Simulation summary

## TaLaMg2O6 [R-3]
r²SCAN results
remark: without LO-TO splitting
highest zone-center phonon frequency: 775 cm-1

## Ni5Mo [Cmmm]
r²SCAN results
remark: without LO-TO splitting
highest zone-center phonon frequency: 271 cm-1

## InCdSc2 [Fm-3m]
BEEF-vdW results
remark: without LO-TO splitting
highest zone-center phonon frequency: 185 cm-1

## tetragonal WBaO4, under +1.2% shear between [110] and [001]
HSE results
remark: without LO-TO splitting
highest zone-center phonon frequency: 959 cm-1
experiment: unstrained WBaO4 (scheelite, I41/a): highest zone-centre phonon = 926 cm⁻¹ (single crystal, 300 K, Raman scattering)

## BiY2O2 [I4/mmm], under uniaxial strain of +4.5% in the [100] direction
HISS results
remark: without LO-TO splitting
highest zone-center phonon frequency: 544 cm-1

## Al3GaAsSb3 [R3m]
GGA-PBEsol results
remark: without LO-TO splitting
highest zone-center phonon frequency: 351 cm-1

## CaBaAs2 [P-6m2], +2% strain along the [1-100] axis, no transverse cell relaxation
PET-OMat-S+D3(BJ) (machine-learned potential) results
remark: without LO-TO splitting
highest zone-center phonon frequency: 208 cm-1

## ZnMgSe2 [R3m]
GGA-PBEsol results
remark: without LO-TO splitting
highest zone-center phonon frequency: 294 cm-1

## RbLiCdF6 [P312]
HSE results
remark: without LO-TO splitting
highest zone-center phonon frequency: 451 cm-1

## In2Al2N3As [Pm], -3% biaxial strain in the (001) plane, other dimensions held
PET-MAD-S 1.6 (machine-learned potential) results
remark: without LO-TO splitting
highest zone-center phonon frequency: 708 cm-1

## BiHgSrNa [F-43m]
SevenNet-0 (machine-learned potential) results
remark: without LO-TO splitting
highest zone-center phonon frequency: 109 cm-1

## PtCu2Al [F-43m]
PET-OMat-S (machine-learned potential) results
remark: without LO-TO splitting
highest zone-center phonon frequency: 275 cm-1

## Pb2Ge2STe3 [R3m], +1.2% biaxial strain in the (0001) plane
GGA-PBEsol results
remark: without LO-TO splitting
highest zone-center phonon frequency: 192 cm-1

## In2Al3As3P2 [R3m], at 4.5 GPa
GGA-PBEsol results
remark: without LO-TO splitting
highest zone-center phonon frequency: 470 cm-1

## GaAl4As3Sb2 [R3m]
GGA-PBEsol results
remark: without LO-TO splitting
highest zone-center phonon frequency: 368 cm-1

## ZnInY4 [P4/mmm]
HSE results
remark: without LO-TO splitting
highest zone-center phonon frequency: 144 cm-1

## BeHg3S4 [I-42m]
HISS results
remark: without LO-TO splitting
highest zone-center phonon frequency: 501 cm-1

## AlIn2P2Sb [Cm]
GGA-PBEsol results
remark: without LO-TO splitting
highest zone-center phonon frequency: 412 cm-1

## BeNaP [P4/nmm]
GGA-PBEsol results
remark: without LO-TO splitting
highest zone-center phonon frequency: 593 cm-1

## Ti2V2Ru [R-3m]
MACE-MPA-0 (machine-learned potential) results
remark: without LO-TO splitting
highest zone-center phonon frequency: 255 cm-1

## KNaCs2Se2 [P4mm]
SevenNet-l3i5 (machine-learned potential) results
remark: without LO-TO splitting
highest zone-center phonon frequency: 195 cm-1

## BeRbK3As2 [R3m], at the lattice parameters of K3RbBeP2
r²SCAN results
remark: without LO-TO splitting
highest zone-center phonon frequency: 820 cm-1

## Ge2NiCl6 [P-3]
r²SCAN+rVV10 results
remark: without LO-TO splitting
highest zone-center phonon frequency: 311 cm-1

## Cu2LiAu [P4/mmm]
HSE results
remark: without LO-TO splitting
highest zone-center phonon frequency: 382 cm-1